Simulation summary

DFT (PBEsol) predicts that TiSn3C4 in No. 156 has an atomic volume of 15.2 Å³ per atom. SevenNet-0 (machine-learned potential) predicts that MgHg5SSe5 in No. 8 has an atomic volume of 27.4 Å³ per atom. SevenNet-l3i5+D3(BJ) (machine-learned potential) gives Sr4CaS5 in I4/mmm an atomic volume of 26.0 Å³ per atom. PET-OMat-S (machine-learned potential) predicts that Mn4Pd in No. 139 (remark: not the ground state) has an atomic volume of 11.9 Å³ per atom. SevenNet-0 (machine-learned potential) predicts that VNb6In in No. 200 has an atomic volume of 18.3 Å³ per atom. DFT (PBEsol) predicts that Sr2IrCuC in P4/mmm has an atomic volume of 22.1 Å³ per atom. BEEF-vdW gives Fe6SnGe in P4/mmm an atomic volume of 13.1 Å³ per atom. MACE-MPA-0 (machine-learned potential) predicts that KNaTiWN4 in No. 82 has an atomic volume of 16.8 Å³ per atom. GFN1-xTB (tight binding) gives CuPt-ordered Ga0.5Al0.5As (biaxially strained by +1.5% in the (0001) plane) an atomic volume of 23.3 Å³ per atom. DFT-LDA gives Zn4SSe3 in I-42m an atomic volume of 21.4 Å³ per atom. HISS predicts that Hf6PtAl2 in No. 189 (biaxially strained by -1% in the (11-20) plane) has an atomic volume of 20.0 Å³ per atom. Measurements on HfSi (Pnma) find a volume of 16.97 Å³/atom (diffraction). HSE06 hybrid DFT gives FeB-type HfSi an atomic volume of 17.0 Å³ per atom. SevenNet-0 (machine-learned potential) predicts that InGa3P3Sb in No. 160 has an atomic volume of 24.2 Å³ per atom. GFN1-xTB (tight binding) predicts that W2MoS6 in No. 8 (remark: doubtful: it relaxed to a cell whose proportions differ from the given one's by over 8%) has an atomic volume of 17.1 Å³ per atom. r2SCAN meta-GGA gives TiV2Au in F-43m an atomic volume of 14.9 Å³ per atom. SevenNet-l3i5 (machine-learned potential) predicts that SrScInO4 in Cmc21 has an atomic volume of 13.4 Å³ per atom. TM gives Rb2ScAgCl6 in No. 225 an atomic volume of 27.1 Å³ per atom. MACE-MPA-0 (machine-learned potential) predicts that ordered CdSe0.25S0.75 in No. 38 has an atomic volume of 28.6 Å³ per atom. GFN1-xTB (tight binding) predicts that ordered Ge0.75Si0.25 in No. 187 has an atomic volume of 23.7 Å³ per atom. r2SCAN meta-GGA gives V3Si2 in No. 127 an atomic volume of 13.0 Å³ per atom. r2SCAN+D4 predicts that CdGa2O4 in No. 111 has an atomic volume of 13.9 Å³ per atom. WC predicts that Al2BP3 in No. 156 (uniaxial strain ∥ [0001]: +1%) has an atomic volume of 17.6 Å³ per atom. r2SCAN+D3(BJ) predicts that Ca4AsSe2Cl in No. 139 has an atomic volume of 25.6 Å³ per atom. r2SCAN meta-GGA gives NaCu3SSe in No. 156 an atomic volume of 21.7 Å³ per atom. DFT (PBEsol) predicts that PtRh3 in No. 25 has an atomic volume of 13.9 Å³ per atom. HSE06 hybrid DFT gives BaSr3Cl4I4 in I4mm an atomic volume of 36.9 Å³ per atom. r2SCAN+SOC predicts that RbBr3 in P-1 has an atomic volume of 42.4 Å³ per atom. DFT-LDA gives TaRuSb in No. 216 an atomic volume of 18.7 Å³ per atom. optB88-vdW+U gives Cd3ZnS2Te2 in No. 156 (at 1.5 GPa) an atomic volume of 28.0 Å³ per atom. In experiments on unstrained Ti (P63/mmc), the volume is 17.64 Å³/atom (diffraction). GFN1-xTB (tight binding) gives omega-phase Ti (uniaxial strain ∥ [1-100]: -2.4%) an atomic volume of 18.1 Å³ per atom. DFT (PBEsol) predicts that ordered Ta0.25Nb0.75Mo in No. 47 (uniaxial strain ∥ [010]: +0.8%) has an atomic volume of 16.3 Å³ per atom. vdW-DF-cx gives Ca2PdPtH8 in C2/m an atomic volume of 10.5 Å³ per atom.